First-principles data

- La3MoO7 (Pmn21): HSE06 hybrid DFT computed least direct gap 1.62 eV
- Fr2AgScCl6 (Fm-3m): HSE06 hybrid DFT computed least direct gap 4.95 eV, computed band gap with spin-orbit coupling 4.88 eV, computed least direct gap with spin-orbit coupling 4.92 eV
- Ra2AcIrO6 (R-3): HSE06 hybrid DFT computed least direct gap 1.33 eV
- cinnabar-type mercury(II) telluride: GW (G₀W₀@r2SCAN) computed least direct gap 1.21 eV, quasiparticle weight at valence top 0.76, quasiparticle weight at conduction bottom 0.78, computed band gap with spin-orbit coupling 0.94 eV, computed least direct gap with spin-orbit coupling 1.01 eV [measured: HgTe (F-43m): band gap 0.0 eV (300 K), band gap 0 eV (a semimetal, at an unstated temperature)]
- Li2MgHgI6 (R3): HSE06 hybrid DFT computed least direct gap 2.73 eV, computed band gap with spin-orbit coupling 2.43 eV, computed least direct gap with spin-orbit coupling 2.43 eV
- AcPuN3 (C2/m): HSE06 hybrid DFT computed least direct gap 1.73 eV
- SnAs4Se7 (P-3m1): r2SCAN+rVV10 computed least direct gap 0.44 eV, computed band gap with spin-orbit coupling 0.31 eV
- CsRb5Br6 (C2/m): HSE06 hybrid DFT computed least direct gap 5.52 eV, computed band gap with spin-orbit coupling 5.35 eV, computed least direct gap with spin-orbit coupling 5.35 eV
- KLaSiS4 (P21/m): GW (G₀W₀@r2SCAN) computed least direct gap 4.36 eV, quasiparticle weight at valence top 0.78, quasiparticle weight at conduction bottom 0.80, computed band gap with spin-orbit coupling 4.31 eV, computed least direct gap with spin-orbit coupling 4.36 eV
- Cs2Po (Fm-3m): r2SCAN+rVV10 computed least direct gap 2.15 eV, computed band gap with spin-orbit coupling 1.21 eV
- Li4Np3S8 (R-3m): HSE06 hybrid DFT computed least direct gap 2.44 eV
- SrLa3NiCoO8 (Pm): HSE06 hybrid DFT computed least direct gap 2.26 eV
- CaAuBr4 (P21/c): HSE06 hybrid DFT computed least direct gap 1.28 eV, computed band gap with spin-orbit coupling 1.28 eV
- Li8Ta2O9 (P-1): HSE06 hybrid DFT computed least direct gap 5.60 eV, computed band gap with spin-orbit coupling 5.57 eV, computed least direct gap with spin-orbit coupling 5.57 eV
- C8H8BrNO2 (P21): HSE06 hybrid DFT computed least direct gap 3.57 eV, computed band gap with spin-orbit coupling 3.35 eV
- KLiZrTe3 (P21/m): HSE06 hybrid DFT computed least direct gap 0.92 eV, computed band gap with spin-orbit coupling 0.64 eV, computed least direct gap with spin-orbit coupling 0.64 eV
- TiCoOsAl (F-43m): HSE06 hybrid DFT computed least direct gap 1.03 eV, computed band gap with spin-orbit coupling 0.95 eV, computed least direct gap with spin-orbit coupling 0.97 eV
- AgRhF7 (Pnma): r2SCAN meta-GGA computed least direct gap 0.36 eV
- Zn3BeTe4 (P-43m): HSE06 hybrid DFT computed least direct gap 2.81 eV, computed band gap with spin-orbit coupling 2.47 eV, computed least direct gap with spin-orbit coupling 2.50 eV
- BaCuO2 (R-3m): HSE06 hybrid DFT computed least direct gap 2.12 eV
- NaBiCd2F8 (I4/mmm): r2SCAN meta-GGA computed least direct gap 5.05 eV, computed band gap with spin-orbit coupling 4.25 eV
- BaMgTe2 (Pnma): HSE06 hybrid DFT computed least direct gap 1.95 eV, computed band gap with spin-orbit coupling 1.81 eV, computed least direct gap with spin-orbit coupling 1.81 eV
- CsTl2ZnCl5 (I4/mcm): HSE06 hybrid DFT computed least direct gap 4.38 eV, computed band gap with spin-orbit coupling 4.11 eV, computed least direct gap with spin-orbit coupling 4.11 eV
- LaBi7Ti6O24 (P1): HSE06 hybrid DFT computed least direct gap 4.10 eV, computed band gap with spin-orbit coupling 3.44 eV, computed least direct gap with spin-orbit coupling 3.75 eV
- KBa3RuO6 (R-3c): HSE06 hybrid DFT computed least direct gap 2.90 eV
- GeSi (Pmma): GW (G₀W₀@r2SCAN) computed least direct gap 1.28 eV, quasiparticle weight at valence top 0.78, quasiparticle weight at conduction bottom 0.79, computed band gap with spin-orbit coupling 1.00 eV, computed least direct gap with spin-orbit coupling 1.24 eV [measured: Si0.5Ge0.5 (alloy, amorphous): optical gap 1.45 eV (film, hydrogenated a-Si,Ge:H, about 50 at.% Ge, glow discharge, Tauc plot)]
- tristrontium tellurate (R-3): HSE06 hybrid DFT computed least direct gap 4.70 eV, computed band gap with spin-orbit coupling 4.55 eV, computed least direct gap with spin-orbit coupling 4.70 eV
- TeSe3O9 (Cc): HSE06 hybrid DFT computed least direct gap 3.70 eV, computed band gap with spin-orbit coupling 3.66 eV, computed least direct gap with spin-orbit coupling 3.70 eV
- BaPtF6 (R-3m): HSE06 hybrid DFT computed least direct gap 4.86 eV, computed band gap with spin-orbit coupling 4.55 eV, computed least direct gap with spin-orbit coupling 4.66 eV
- CeYCu2O2Te2 (P4mm): HSE06 hybrid DFT computed least direct gap 2.33 eV
- C11H13N5O4S (P-1): r2SCAN+rVV10 computed least direct gap 3.25 eV
- RbCoTiSe3 (P21/m): HSE06 hybrid DFT computed least direct gap 0.94 eV